Calculated properties

Ti2Pt2S3Se5 [Pm, No. 6], [001] axis strained uniaxially by +1.5%; optB88-vdW; volume per atom 21.8 Å3/atom
Sb4Te4SeS [P2/m, No. 10]; r²SCAN+rVV10; volume per atom 30.5 Å3/atom
InGa5BAs7 [R3m], -1.5% uniaxial strain along [0001]; HSE06; volume per atom 22.2 Å3/atom
tin dioxide [Ibam, No. 72], external pressure of 6 GPa; r²SCAN+D3(BJ); volume per atom 12.8 Å3/atom [lab value: SnO2 (P42/mnm) at ambient pressure: volume 11.91 Å³/atom (diffraction)]
Na2Ga2S3Se [C2, No. 5]; PET-OMAD-S (machine-learned potential); volume per atom 23.4 Å3/atom
VSn [R-3m, No. 166]; r2SCAN; volume per atom 17.9 Å3/atom
CuIn2AsSe2 [I-4m2, No. 119]; LDA; volume per atom 24.8 Å3/atom
L12 Pd3Sn [Pm-3m], +3% biaxial strain in the (110) plane; LDA; volume per atom 15.8 Å3/atom [lab value: unstrained Pd3Sn (Pm-3m): volume 15.61 Å³/atom (diffraction)]
Sc2ZrN3 [Immm, No. 71], [010] axis strained uniaxially by -1.5%; PBEsol; volume per atom 11.2 Å3/atom
KLiB2O4 [I-4, No. 82]; PBEsol; volume per atom 9.0 Å3/atom
NaLi2As [Fm-3m]; vdW-DF-cx; volume per atom 17.0 Å3/atom
GaAl5SbAs5 [P3m1, No. 156]; HSEsol; volume per atom 23.4 Å3/atom